Calculated properties

At the TPSS level, VPtTe4 in P2/m shows an average DOS within approximately ±0.2 eV of the Fermi level of 0.492 states/eV per atom, a spin polarization around the Fermi energy of 37.50 % and a highest spin moment of any atom of 1.655 μB.

At the GGA-PBEsol level, orthorhombic Pt2GeSi in Pmc2_1, #26 (+1.2% uniaxial strain along [001]) shows a longest center-to-vertex distance in the Ge coordination polyhedron of 2.961 Å and a ⟨ε_⊥⟩ of -0.406 %.

At the GGA-PBE level, tetragonal HfZr2SiO8 in I-4, #82 (remark: doubtful: the cell is unstable against strain in DFT) shows an elastic stiffness constant C11 of 325.7 GPa, an elastic stiffness constant C12 of 238.1 GPa, an elastic stiffness constant C13 of 119.1 GPa, an elastic stiffness constant C33 of 317.0 GPa and an elastic stiffness constant C44 of -11.01 GPa.

At the DFT-LDA level, rhombohedral In4AlP5 in R3m, #160 (-2% biaxial strain in the (0001) plane) shows a calculated band gap E_g of 0.85 eV. In experiments on Al0.2In0.8P (P63mc), the band gap is 1.8 eV (nanostructure, 300 K, broad cathodoluminescence peak assigned to the shell).

According to SevenNet-0 (machine-learned potential), HfTa2Nb2Si5 in R3m (remark: doubtful: it relaxed to a cell whose proportions differ from the given one's by over 8%) has an average volume per atom of 17.2 A^3/atom.

According to SevenNet-l3i5 (machine-learned potential), rhombohedral AgHF2 in R-3m, #166 has a Hill-averaged shear modulus G_H of 4.65 GPa, an aggregate Young's modulus Y (VRH) of 13.45 GPa, an elastic stiffness constant C11 of 46.10 GPa, an elastic stiffness constant C12 of 36.92 GPa, an elastic stiffness constant C13 of 40.13 GPa and an elastic stiffness constant C33 of 58.40 GPa.

At the r²SCAN level, tetragonal Pb2TiHfO6 in P4/mmm, #123 shows a formation energy per atom of -2.61 eV per atom.

According to PET-MAD-S 1.6 (machine-learned potential), SnGeSi2O8 in Pmmm has an average volume per atom of 9.3 A^3/atom.

According to r²SCAN, tetragonal NiFeSe2 in P-4m2, #115 (remark: not the ground state; doubtful: it includes the strain energy of another functional's geometry) has a formation energy per atom of -0.25 eV per atom.

At the GGA-PBEsol level, trigonal Pt3Pd5Si4 in P3m1, #156 shows a formation energy per atom of -0.65 eV per atom.

At the GGA-PBEsol level, tetragonal BaBiO2Br in I4mm, #107 (+1% uniaxial strain along [110]) shows an a of 4.077 Å, a c-axis length of 13.46 Å, a volumetric mass density of 6.802 g/cm³, an average distance from each atom to its closest neighbor of 2.548 Å, a d_min(Bi–first shell) of 2.247 Å and a longest center-to-vertex distance in the Bi coordination polyhedron of 2.247 Å.

At the r²SCAN level, Ti2Pt2GeSi in P-4m2 shows a θ_D^el of 357.4 K.

At the GGA-PBEsol level, tetragonal Pb2Sn2Se2TeS in P4/mmm, #123 shows an average volume per atom of 27.9 A^3/atom.

According to HSE, Na2Ta4O11 in R-3c has a calculated band gap E_g of 4.98 eV. Experimentally, Na2Ta4O11 (R-3c) has a band gap of 4.3 eV (powder).

At the r²SCAN level, V2S5 in P2/m (at 1.5 GPa) shows a net spin moment of 0.09 μ_B/atom.

According to PBE+D3(BJ), monoclinic Ga3AlAs4 in Cm, #8 (Cm order with 46% unlike pairs) (remark: doubtful: it includes the strain energy of another functional's geometry) has a ΔE relative to the Pm configuration of 0.269 meV atom⁻¹.